Computed values

[PET-OMat-S (machine-learned potential)] Li4AuInGe2 (R-3m): volume per atom = 16.2 Å³ per atom
[DFT (PBEsol)] calcite-type zinc carbonate, under biaxial strain of +2.25% in the (0001) plane: volume per atom = 9.6 Å³ per atom; vs measured: unstrained ZnCO3 (R-3c): volume = 9.39 Å³/atom (diffraction)
[DFT (PBE)] Co₃Pt₃Fe₂ (Cmmm), P = 20 GPa: volume per atom = 12.2 Å³ per atom
[DFT (PBEsol)] Ti4V4CN7 (Amm2): volume per atom = 9.0 Å³ per atom